First-principles data

rev-vdW-DF2 gives Tl3CuNb2Se12 (thallium copper niobium selenide) (P2_1/c, monoclinic) a mean atomic volume of 27 Å³/atom. Experimentally, it has a volume of 26.09 Å³/atom (175 K, diffraction).
vdW-DF2 gives VAlTe2O8 (P2_1/c, monoclinic) a mean atomic volume of 14 Å³/atom. In experiments on VAlTe2O8 (P21/c), the volume is 13.05 Å³/atom (298 K, diffraction).
LAK predicts that cotunnite-type PbBr2 (Pnma, orthorhombic) has a mean atomic volume of 33 Å³/atom. When it is measured, the volume is 30.32 Å³/atom (diffraction).
PBE+D3 gives LiNO3 (R-3c, rhombohedral) a mean atomic volume of 10 Å³/atom.
B3LYP predicts that Ba2B10O17 (P-1) (remark: it relaxed far from the starting structure) has a mean atomic volume of 11 Å³/atom. Measurements on it find a volume of 10.64 Å³/atom (296 K, diffraction).
PBEsol, at 300 K with vibrations, on the crystal relaxed again in that gives benitoite (TiBaSi3O9) a mean atomic volume of 13 Å³/atom. Experiment gives TiBaSi3O9 (P-6c2) a volume of 13.31 Å³/atom (diffraction).
PBEsol, at 300 K with vibrations, on the crystal relaxed again in that gives cubic Hf3N4 (I-43d, cubic) a mean atomic volume of 11 Å³/atom. Experimentally, it has a volume of 10.75 Å³/atom (diffraction).
revTPSS predicts that OsO4 (osmium oxide) (C2/c, monoclinic) has a mean atomic volume of 26 Å³/atom. When OsO4 (C2) is measured, the volume is 16.43 Å³/atom (diffraction).
r²SCAN, at 300 K with vibrations predicts that wurtzite AlN has a mean atomic volume of 10 Å³/atom. Experiment gives it a volume of 10.43 Å³/atom (diffraction).
MS2 gives orthorhombic Ni2Si a mean atomic volume of 11 Å³/atom. In the lab, it shows a volume of 10.92 Å³/atom (diffraction).
HSE predicts that FeB-type HfSi has a mean atomic volume of 17 Å³/atom. When it is measured, the volume is 16.97 Å³/atom (diffraction).
optB88-vdW gives rhombohedral Bi2Se3 (R-3m) a mean atomic volume of 30 Å³/atom. Measurements on it find a volume of 28.38 Å³/atom (diffraction).